| Compound | Space group | Case | Functional | Remark | Result | experiment |
|---|---|---|---|---|---|---|
| Ta3Nb3Mo2WMn3 | Imm2 | - | HSE06 | - | calculated band gap 0.00 eV | - |
| ordered Cd$_{0.875}$Zn$_{0.125}$S | #156 | at the lattice parameters of Cd$_{7}$ZnSe$_{8}$ | DD-RSH-CAM | - | calculated band gap 2.33 eV | - |
| Y4Ti4Pb3Ge | I4mm | - | LDA | - | magnetic moment 0.00 μB/atom | - |
| CaVMnP2 | I-4m2 | - | PBEsol | - | transverse speed of sound in a polycrystal 3.162 km/s; elastic Debye temperature 421.3 K | - |
| Sc-Au-In compound Sc$_{4}$Au$_{3}$In | #166 | -1% biaxial strain parallel to (10-10) | r²SCAN+SOC | - | density of states within about 0.2 eV of the Fermi level 0.651 states/eV per atom; energy relative to the unstrained cell 1.941 meV/atom; mean in-plane stress, positive in tension -1.575 GPa | - |
| Hf$_{2}$PtSSe$_{5}$ | #156 | - | r²SCAN | - | hole mass (harmonic mean over directions) 0.988 m_e | - |
| Nb-Ga compound Nb$_{5}$Ga | #65 | - | OFR2 | - | density of states within about 0.2 eV of the Fermi level 0.864 states/eV per atom | - |
| TlSbF4 | C2 | - | HISS | - | volume 21.2 Å³/atom | TlSbF4 (P21/c): volume = 18.04 Å³/atom (diffraction) |
| Mg-Ir-Zn-Ga compound MgIr$_{4}$Zn$_{2}$Ga | #123 | - | optPBE-vdW | - | formation energy -0.29 eV/atom | - |
| NaSr$_{2}$AsO | #123 | - | WC | - | hole mass (harmonic mean over directions) 0.178 m_e | - |
| beryllium cadmium zinc sulfide BeCd$_{2}$ZnS$_{4}$ | #160 | ε_[11-20] = +1.2%, uniaxial | PBEsol | - | lowest optical phonon at the zone centre (negative if imaginary) 33.54 cm⁻¹; mean electronic relative permittivity 6.085; long-wavelength refractive index (mean over directions) 2.467 | - |
| Sc-Ni-In compound ScNi$_{4}$In | #65 | - | HSE12s | - | volume 14.2 Å³/atom | - |
| Al$_{4}$InP$_{4}$Sb | #82 | - | PBEsol | doubtful | electron effective mass 0.33 m_e | - |
| barium gallium germanide BaGa$_{4}$Ge$_{3}$ | #123 | - | vdW-DF-C09 | - | formation energy -0.26 eV/atom | - |
| AlGa$_{2}$As$_{2}$Sb | #156 | - | PBEsol | - | elastic constant C44 31.28 GPa; Poisson's ratio (Hill average) 0.265; Vickers hardness (empirical estimate) 5.142 GPa; longitudinal speed of sound in a polycrystal 4.668 km/s; transverse speed of sound in a polycrystal 2.640 km/s; elastic Debye temperature 299.7 K | - |
| In2S | Cmcm | - | PBEsol | - | lowest optical phonon at the zone centre (negative if imaginary) 27.07 cm⁻¹ | - |
| BiSbAs2 | R3m | -0.5% uniaxial strain along [1-100] | rVV10 | - | volume 29.9 Å³/atom | - |
| Mn-Ir compound MnIr | #51 | - | PET-OMAD-S (machine-learned potential) | not the ground state | lowest optical phonon at the zone centre (negative if imaginary) 113.4 cm⁻¹ | - |
| barium manganese zinc germanide Ba$_{4}$MnZn$_{3}$Ge$_{4}$ | #121 | - | PBEsol | - | bulk modulus 32 GPa | - |
| alpha-elemental tin | #227 | - | r²SCAN | - | mean lattice thermal conductivity at 300 K 23.33 W/(m K); mean lattice thermal conductivity at 300 K with a single isotope of each element 24.73 W/(m K) | Sn (β (white tin, tetragonal), I41/amd): thermal conductivity = 63 W/(m K) (273 K) |
| titanium tungsten nitride Ti$_{3}$WN$_{2}$ | #74 | - | optB88-vdW | - | formation energy -1.15 eV/atom | - |
| ordered InAs$_{0.75}$Sb$_{0.25}$ | #160 | - | GFN1-xTB (tight binding) | - | volume 29.7 Å³/atom | - |
| ordered Sn$_{0.5}$Ge$_{0.25}$Si$_{0.25}$ | #42 | (100) biaxial strain, ε$_{∥}$ = -1.5%, ε$_{⊥}$ = 0 | GFN1-xTB (tight binding) | doubtful: it relaxed to a cell whose proportions differ from the given one's by over 8% | energy relative to the unstrained cell 4.254 meV/atom; mean in-plane stress, positive in tension -1.696 GPa | - |
| radium strontium selenide RaSr$_{2}$Se$_{3}$ | #164 | - | vdW-DF2 | - | hole mass (harmonic mean over directions) 0.520 m_e; shear modulus (Hill average) 23.20 GPa; Young's modulus (Hill average) 57.43 GPa; elastic constant C11 64.63 GPa; elastic constant C12 19.37 GPa | - |